First-principles data

Formula  Space group  Case  measured  Theory  Result
orthorhombic Pb4Ti2Sb2O13  Imm2  -  -  PBE  a 7.427 angstrom; b lattice parameter 7.477 angstrom; unit-cell edge length c 10.59 angstrom; density 7.769 g/cm3; average distance from each atom to its closest neighbor 2.061 angstrom; distance from lead to the closest atom in its first coordination shell 2.311 angstrom
hexagonal NiAl7  P-6m2  (0001) biaxial strain, ε = +0.75%  -  PBEsol  a 2.851 angstrom; unit-cell edge length c 17.52 angstrom; density 3.334 g/cm3; average distance from each atom to its closest neighbor 2.691 angstrom; distance from aluminum to the closest atom in its first coordination shell 2.444 angstrom; distance from Al to its farthest first-shell neighbor 2.852 angstrom
tetragonal CaMnF4  I4/mcm  (001) biaxial strain, ε = -1.2%  -  PBE  a 5.394 angstrom; unit-cell edge length c 10.87 angstrom; density 3.591 g/cm3; average distance from each atom to its closest neighbor 2.135 angstrom; distance from manganese to the closest atom in its first coordination shell 2.089 angstrom; distance from Mn to its farthest first-shell neighbor 2.089 angstrom
rhombohedral Sb8Te9  R-3m  -  a = 4.274, c = 102.69 Å (293 K, diffraction)  PBE+D3(BJ)  a 4.285 angstrom; unit-cell edge length c 99.98 angstrom; density 6.650 g/cm3; average distance from each atom to its closest neighbor 3.021 angstrom
orthorhombic SiGe  Pmm2  (001) biaxial strain, ε = +3%  -  LDA  a 4.023 angstrom; b lattice parameter 12.06 angstrom; unit-cell edge length c 5.355 angstrom; density 3.863 g/cm3; average distance from each atom to its closest neighbor 2.397 angstrom; distance from germanium to the closest atom in its first coordination shell 2.408 angstrom
orthorhombic SmMnB4  Pbam  -  a = 5.981, b = 11.569, c = 3.474 Å (diffraction, on the paper's own axes)  PBE  a 5.972 angstrom; b lattice parameter 11.56 angstrom; unit-cell edge length c 3.467 angstrom
Mo2SbS2  P21/m  -2% uniaxial strain along [001]  Mo2SbS2 (P21/m): a = 6.509, b = 3.182, c = 9.355 Å (powder X-ray diffraction, on the paper's own axes)  PBE  a 6.620 angstrom; b lattice parameter 3.214 angstrom; unit-cell edge length c 9.333 angstrom; density 6.560 g/cm3; average distance from each atom to its closest neighbor 2.465 angstrom; distance from molybdenum to the closest atom in its first coordination shell 2.362 angstrom
monoclinic CoPtNi2Si4  Pm  (001) biaxial strain, ε = +1%  -  r2SCAN  a 5.238 angstrom; b lattice parameter 3.417 angstrom; unit-cell edge length c 5.686 angstrom; density 7.891 g/cm3; average distance from each atom to its closest neighbor 2.289 angstrom; distance from silicon to the closest atom in its first coordination shell 2.225 angstrom